Task: estimate the DFT (r2SCAN) result for SrAg6O4 in Pnna.
Answer: net magnetic moment μ 0.00 μB per atom

Q: What does a fit to the RPA's screening (on r²SCAN's bands) give for Sc3BO6 in Pnma?
A: The screening parameter is 1.45 Å⁻¹.

Q: What does r²SCAN+rVV10 give for Er2SnTe(100) surface in I41/amd?
A: The surface energy γ is 0.77 J/m2.

Task: estimate the DFT (r2SCAN) result for the (110) surface of VSiO3 in C2/c (remark: on (110), next to V).
Answer: r2SCAN activation energy for dissociation of adsorbed CH4 0.65 eV, dissociative adsorption barrier of gas-phase CH4 (r2SCAN) 0.318 eV and r2SCAN TS energy for CH4 dissociation relative to the gas-phase molecule and clean surface 0.32 eV

Q: What does DFT (r2SCAN) give for Mg5TeSe4 in I-4m2?
A: The K0 is 47 GPa.

Q: What does DFT (r2SCAN) give for NaHgAsO4 in Cmcm?
A: The shear modulus is 17 GPa and the Young's modulus is 47 GPa.

Task: estimate the GW (G0W0 from r²SCAN) result for Cd2Zn2TeSe3 in C2 (start: r²SCAN).
Answer: calculated band-gap energy 1.99 eV

Q: What does r²SCAN+rVV10 give for O3-LiMoO2?
A: The K0 is 186 GPa.

Q: What does r²SCAN+rVV10 give for Zn2VN3 in Cmc21 (remark: no self-trapped carrier was found)?
A: The self-trapping energy for holes is 0.00 eV.

Task: estimate the DFT (r2SCAN) result for the (230) surface of HgZn3Se4 in Pmn21.
Answer: surface energy γ 0.30 J/m2

Task: estimate the r²SCAN+rVV10 result for magnesium chromate in Cmcm.
Answer: K0 75 GPa

Q: What does r²SCAN+U+rVV10 give for Na2FeCl4 in Pbam?
A: The shear modulus is 16 GPa and the Young's modulus is 41 GPa.

Task: estimate the r²SCAN+U result for BaMn2Si2O7 in C2/c.
Answer: calculated density 4.15 g/cc and energy relative to competing phases -5 meV atom⁻¹

Task: estimate the DFT (r2SCAN) result for Ti2CN(10-14) surface in R-3m.
Answer: hydrogen adsorption energy calculated with the r²SCAN functional 0.089 eV

Task: estimate the hybrid DFT (HSE06) result for Ba3La4O9 in Cc.
Answer: calculated minimum direct energy gap 5.15 eV, calculated band-gap energy (incl. SOC) 5.12 eV, calculated density 6.54 g/cc and energy relative to competing phases 50 meV atom⁻¹

Q: What does DFT (r2SCAN) give for the (111) surface of LaYO3 in Ibca?
A: The semi-local DFT electron affinity (EA) is 1.29 eV and the semi-local DFT ionization potential (IP) is 5.53 eV.

Task: estimate the r²SCAN, against HSE06's band edges result for a substitutional titanium impurity at the scandium site in YSc3O6 in P21/m.
Answer: donor level below the CBM 1.20 eV and deepest defect transition level, from the nearer of the VBM and CBM 1.20 eV

Task: estimate the DFT (PBEsol) result for YGe2 in Cmmm.
Answer: calculated density 6.29 g/cc, energy relative to competing phases 57 meV atom⁻¹ and DOS at EF 0.26 per eV per atom

Q: What does DFT (r2SCAN) give for Cu2MoO4 in Fddd?
A: The high-frequency dielectric constant ε∞ (r2SCAN) is 5.67.

Task: estimate the r²SCAN+rVV10 result for the (01-15) surface of HgCdTeSe in R3m.
Answer: surface energy γ 0.42 J/m2

Task: estimate the DFT (r2SCAN) result for ThFeAl4 in Cmcm.
Answer: net magnetic moment μ 0.00 μB per atom

Task: estimate the r²SCAN+rVV10 result for Cs4IrO4(20-1) surface in C2/m.
Answer: semi-local DFT electron affinity (EA) 0.36 eV and semi-local DFT ionization potential (IP) 1.36 eV

Q: What does DFT (r2SCAN) give for Ca3Ag2Cl8 in C2/m?
A: The calculated density is 2.93 g/cc, the energy relative to competing phases is 20 meV atom⁻¹ and the cohesive energy of the solid is 3.80 eV per atom.

Task: estimate the DFT (r2SCAN) result for La3TeS2(10-13) surface in P-3m1.
Answer: surface energy γ 0.74 J/m2

Q: What does DFT (r2SCAN) give for Fe3Co3Si2(0001) surface in R3m?
A: The surface energy γ is 2.79 J/m2.

Q: What does the study of a defect (r²SCAN+rVV10, against HSE06's band edges, with one trapped carrier's self-interaction removed) give for a substitutional silver impurity at the magnesium site in Mg2Cd3Se5 in I-4m2?
A: The ΔHf of the defect at EF = E_VBM + Eg/2 in its most favorable growth limit is 0.62 eV.

Q: What does DFT (r2SCAN) give for tricopper arsenide in P63/mmc?
A: The calculated density is 8.60 g/cc, the energy relative to competing phases is 59 meV atom⁻¹, the cohesive energy of the solid is 3.58 eV per atom and the DOS at EF is 0.24 per eV per atom.
When Cu3As (hexagonal) is measured, the density is 8 g/cm³.

Task: estimate the a Pourbaix diagram (r²SCAN, with tabulated energies of ions and oxides) result for γ-dicalcium silicate in Pnma (pH: 7).
Answer: Pourbaix decomposition energy at pH 7 and 1.23 V 0.24 eV per atom, fraction of non-O, non-H atoms dissolved or released as gas at pH 7 and 1.23 V 100 % and volume of O-bearing solid corrosion products normalized to the volume of material consumed (pH 7, 1.23 V) 0.0

Task: estimate the r²SCAN+U result for BaSr7Cu8F32 in I422.
Answer: calculated density 4.50 g/cc and energy relative to competing phases 5 meV atom⁻¹

Task: estimate the r²SCAN+rVV10 result for La2NI2(11-26) surface in R-3m.
Answer: WF 3.48 eV

Q: What does DFT (r2SCAN) give for BaCa3Zr4O12 in P4/mmm?
A: The calculated density is 4.78 g/cc, the energy relative to competing phases is 149 meV atom⁻¹ and the cohesive energy of the solid is 6.70 eV per atom.

Task: estimate the r²SCAN+rVV10 result for HgCd2Te3 in P3m1.
Answer: formation energy from the elements -0.40 eV per atom